Simulation summary

Bi2Te3 (Pnma) / r2SCANh / theoretical band gap 1.16 eV; vs experimental value: Bi2Te3 (R-3m): band gap 0.15 eV (0 K)
PdAuSnSb, (11-20) film, about 8 Å thick, with Pb for the outermost Sn / HSE06 / theoretical band gap 0.00 eV
CaZn2P2 (P-3m1), (10-11) surface, 9.2 Å thick / HSE06@PBE / theoretical band gap 1.82 eV
BaO4 (C2/c) / HSE12s / theoretical band gap 0.00 eV
KHS (Pmc21), (110) surface, 4.1 Å thick / TASK (remark: doubtful: the result may have an error that comes from the set-up or the analysis) / theoretical band gap 4.30 eV
Sc2RuBi (P4/mmm), (110) surface, 6.9 Å thick / HSE06 / theoretical band gap 0.00 eV
wolframite-type ZnMoO4 / HSE06 / theoretical band gap 3.74 eV; vs experimental value: band gap 3.22 eV (wolframite)
Ni6In2C (Fm-3m), (111) surface, 8.6 Å thick / r2SCAN / theoretical band gap 0.00 eV
CeCoC2 (Cc), (010) surface, 13.0 Å thick / PBEsol / theoretical band gap 0.00 eV
MgZnS2 (Pnma), (100) surface, 9.4 Å thick / PBEsol / theoretical band gap 2.17 eV
CuAgB2S4 (I-4) / PBEsol / theoretical band gap 1.83 eV
TaRu5Si4 (P4/mmm), (101) surface, 8.6 Å thick / SG4 / theoretical band gap 0.00 eV
AgCdInSe3 (Cm), (010) surface, 8.5 Å thick / r2SCAN / theoretical band gap 1.48 eV
Ti2CSb (R-3m), (11-20) surface, 9.6 Å thick / HISS / theoretical band gap 0.00 eV
YRu2GeSi, (100) film, about 8 Å thick, with Co for the outermost Ru / SOGGA / theoretical band gap 0.00 eV
Pd2In (C2/m), (110) surface, 11.1 Å thick / BEEF-vdW / theoretical band gap 0.00 eV
FrZnI3 (Cmc21), (110) surface, 14.5 Å thick / HSEsol / theoretical band gap 4.13 eV
FeCo2B (Pnma), (010) surface, 6.5 Å thick / PBEsol / theoretical band gap 0.00 eV
La3GaSi (P21/m), (010) surface, 7.3 Å film / HSEsol+SOC / theoretical band gap 0.00 eV
Hf3TaNb2C6 (C2/m), (010) surface, 14.4 Å thick / HSE12s / theoretical band gap 0.00 eV
Ta2WMo3N4 (P4mm) / HSEsol / theoretical band gap 0.00 eV
Cs3Bi2Cl9 (P321), (0001) surface, 9.4 Å thick / PBEsol+D3 / theoretical band gap 3.11 eV; vs experimental value: bulk Cs3Bi2Cl9 (Pnma): optical gap 3.02 eV (UV-vis absorption)
V2Mo2Al3 (R-3m), (0001) surface, 6.1 Å thick / HSE06 / theoretical band gap 0.00 eV
La2FeMoCu2Al10 (C2) / HSE06 / theoretical band gap 0.00 eV